Crystal & Symmetry & Theory & Lattice constant a [Å] & Lattice constant c [Å] & ρ$_{calc}$ [g cm⁻³] & Mean distance to the closest neighbouring atom [Å] & Average distance from K to its 4 nearest neighbors [Å] & experiment \\
\hline
VK$_3$O$_8$ & I$\bar{4}$2m & DFT (r2SCAN) & 6.703 & 7.592 & 2.884 & 1.795 & 2.678 & a = 6.694 Å (powder X-ray diffraction) \\